According to RPA@r2SCAN, AlB2-type HfB2 has a formation energy from the elements of -1.03 eV atom⁻¹. In experiments on HfB2 (P6/mmm), the formation enthalpy is -80 kcal/mol (298 K).

At the PBEsol level, monoclinic Mo2CrLi3O6 [C2/m] (remark: not the ground state; doubtful) shows a formation energy from the elements of -1.95 eV atom⁻¹.

According to PET-OMAD-S (machine-learned potential), hexagonal PtRu7 [P-6m2] has a formation energy from the elements of 0.01 eV atom⁻¹.

At the r²SCAN level, trigonal ordered Ta0.5Nb1.5CN [P3m1] shows a formation energy from the elements of -0.82 eV atom⁻¹.

At the PET-OMAD-S (machine-learned potential) level, trigonal ordered Cd0.125Zn0.875S0.875Se0.125 [P3m1] shows a formation energy from the elements of -0.77 eV atom⁻¹.

According to r²SCAN, orthorhombic Sn2TiMg5 [C222] has a formation energy from the elements of -0.10 eV atom⁻¹.

According to HSE06, monoclinic Sn3Ge2Si7 [Cm] has a formation energy from the elements of 0.12 eV atom⁻¹.

According to LAK, tetragonal TaTi2N3 [I4/mmm] (remark: doubtful: it includes the strain energy of another functional's geometry) has a formation energy from the elements of -1.51 eV atom⁻¹.

At the HSE06+D3(BJ) level, rhombohedral NiIrBa2 [R3m] shows a formation energy from the elements of -0.06 eV atom⁻¹.

According to PBEsol, Cu3AsS4 [P-43m] has a formation energy from the elements of -0.24 eV atom⁻¹. Experiment gives Cu3AsS4 (enargite, Pmn21) a formation enthalpy of -179 kJ/mol, or -0.2319 eV/atom (298.15 K).

At the OFR2 level, tetragonal ordered Mo0.5W1.5Ta [P4/mmm] (remark: doubtful: it includes the strain energy of another functional's geometry) shows a formation energy from the elements of -0.10 eV atom⁻¹.

According to revTPSS, orthorhombic V2TiSb [Ama2] (remark: doubtful: it includes the strain energy of another functional's geometry) has a formation energy from the elements of -0.33 eV atom⁻¹.

According to r²SCAN, Al6N3PAs2 [P31m] has a formation energy from the elements of -0.70 eV atom⁻¹.

At the vdW-DF level, cubic Cd3CaO4 [Pm-3m] shows a formation energy from the elements of -1.80 eV atom⁻¹.

At the vdW-DF-cx level, rhombohedral BaLi4As2 [R-3m] (remark: doubtful: it includes the strain energy of another functional's geometry) shows a formation energy from the elements of -0.86 eV atom⁻¹.

At the r²SCAN level, orthorhombic CaInScSe3 [Cmcm] shows a formation energy from the elements of -1.51 eV atom⁻¹.

At the WC level, hexagonal Hf2GeN [P63/mmc] shows a formation energy from the elements of -1.37 eV atom⁻¹.

At the r2SCAN+D4 level, famatinite (Cu3SbS4) shows a formation energy from the elements of -0.37 eV atom⁻¹. In the lab, it shows a formation enthalpy of -0.321 eV/atom (powder, 298 K, EMF).

According to BEEF-vdW, NaSbTe2 [P4mm] has a formation energy from the elements of -0.43 eV atom⁻¹.

According to LAK, tetragonal SrGe3Si [I4mm] has a formation energy from the elements of 0.01 eV atom⁻¹.

According to r2SCAN+D3(BJ), In3ScO6 [R-3] has a formation energy from the elements of -2.34 eV atom⁻¹.

According to r²SCAN, rhombohedral SrCO3 [R3m] has a formation energy from the elements of -2.45 eV atom⁻¹. When SrCO3 (Pnma) is measured, the formation enthalpy is -1220.1 kJ/mol, or -2.5291 eV/atom (298 K).

According to r²SCAN, tetragonal MgPtLa2N [P4/mmm] has a formation energy from the elements of -1.00 eV atom⁻¹.

At the SevenNet-0 (machine-learned potential) level, Si3CO8 [C2] shows a formation energy from the elements of -2.30 eV atom⁻¹.

At the r²SCAN level, monoclinic Au6As3Te2Se [Cm] shows a formation energy from the elements of 0.05 eV atom⁻¹.

According to LDA, monoclinic Nb3SeO8 [C2/m] (remark: doubtful: it includes the strain energy of another functional's geometry) has a formation energy from the elements of -2.14 eV atom⁻¹.

According to HSE06, rhombohedral MgPb2N6C6O6 [R-3] has a formation energy from the elements of -0.81 eV atom⁻¹.

At the SevenNet-0+D3(BJ) (machine-learned potential) level, tetragonal SnZn2O4 [I-42m] shows a formation energy from the elements of -1.42 eV atom⁻¹.

According to r2SCAN+SOC, tetragonal Cu5ZrSb [P4/mmm] has a formation energy from the elements of 0.16 eV atom⁻¹.

According to r²SCAN, MgTlInSnS4 [I222] has a formation energy from the elements of -0.74 eV atom⁻¹.

At the vdW-DF2 level, tetragonal CuSiP2 [I-42d] shows a formation energy from the elements of -0.14 eV atom⁻¹.

According to r²SCAN, trigonal SnLiP [P3m1] (remark: doubtful: it includes the strain energy of another functional's geometry) has a formation energy from the elements of -0.37 eV atom⁻¹.